{"formula": "orthorhombic Ga₁₀Pt₂ScY", "sg": "#47", "xc": "PBEsol", "electronic density of states near the Fermi level (within about 0.4 eV) [states/eV per atom]": 0.338}
{"formula": "rock-salt AgCl", "sg": "#225", "case": "ε_biax = +1.5% in the (110) plane", "xc": "PBE+D3(BJ)", "strain energy [meV per atom]": 1.101, "direction-averaged in-plane stress σ_ip (positive for tension) [GPa]": 0.554}
{"formula": "hexagonal GaCN₂", "sg": "#194", "xc": "PET-OMAD-S (machine-learned potential)", "minimum optical phonon frequency ω_min at the Γ point (imaginary modes negative) [cm^-1]": 76.21}
{"formula": "orthorhombic AlGaInSb₃", "sg": "#44", "xc": "r2SCAN", "theoretical band gap E_g [eV]": 0.63}
{"formula": "orthorhombic Se", "sg": "#51", "xc": "LDA", "electronic density of states near the Fermi level (within about 0.2 eV) [states/eV per atom]": 0.461, "average Fermi velocity [10⁵ m/s]": 10.01}
{"formula": "antifluorite PbMg₂", "case": "under 8 GPa", "xc": "PBE", "volume [A^3/atom]": 23.6, "measured": "PbMg2 (Fm-3m) at ambient pressure: volume 26.38 Å³/atom (293 K, diffraction)"}
{"formula": "tetragonal ZrHfSi₂O₈", "sg": "#119", "case": "uniaxial strain ε = +1.2% along [100]", "xc": "PBE", "minimum optical phonon frequency ω_min at the Γ point (imaginary modes negative) [cm^-1]": 146.3, "average high-frequency dielectric constant": 4.040, "mean long-wavelength refractive index": 2.010}
{"formula": "cubic GaB₃P₄", "sg": "#215", "case": "ordered, space group P4̄3m", "xc": "HSE06@PBE", "theoretical band gap E_g [eV]": 1.11}
{"formula": "Cr3Si-type Mo₃Si", "xc": "PW91", "bulk modulus K [GPa]": 250}
{"formula": "hexagonal MoSb", "sg": "#187", "xc": "PBE", "volume [A^3/atom]": 20.0}
{"formula": "orthorhombic Al₂In₃As₂Sb₃", "sg": "#44", "case": "uniaxial strain ε = -3% along [001]", "xc": "PBE", "volume [A^3/atom]": 30.8}
{"formula": "tetragonal RuTaN", "sg": "#129", "xc": "r2SCAN+rVV10", "formation energy from the elements [eV/atom]": -0.74}